DFT results

covellite CuS (space group P63/mmc); r²SCAN; volume 17 Å³ per atom [lab value: volume 17.01 Å³/atom (diffraction)]
RbCaF3 (space group Pm-3m); PBE; volume 18 Å³ per atom [lab value: volume 17.56 Å³/atom (diffraction)]
YCsTe3O8 (space group R-3); HSEsol; volume 17 Å³ per atom [lab value: volume 17.48 Å³/atom (298 K, diffraction)]
scheelite-type hafnium germanate; optB86b-vdW; volume 10 Å³ per atom [lab value: volume 10.34 Å³/atom (diffraction)]
dolomite (calcium magnesium carbonate); revTPSS; volume 11 Å³ per atom [lab value: volume 10.69 Å³/atom (diffraction)]
tetragonal barium carbide; r²SCAN-L; volume 23 Å³ per atom
B20 osmium monosilicide; PBE; volume 14 Å³ per atom [lab value: volume 13.22 Å³/atom (diffraction)]
L12 YPt3 (space group Pm-3m); B3LYP; volume 18 Å³ per atom [lab value: volume 16.93 Å³/atom (diffraction)]
BiO(IO3) (bismuth oxyiodate) (space group Pca21); r²SCAN0; volume 15 Å³ per atom [lab value: volume 14.96 Å³/atom (296 K, diffraction)]
hexagonal niobium diboride; revPBE; volume 9 Å³ per atom
Heusler FeCo2Ge; AM05; volume 11 Å³ per atom
CeTe3 (space group Cmcm); revPBE+D3; volume 29 Å³ per atom [lab value: CeTe3 (Ama2): volume 31.13 Å³/atom (diffraction)]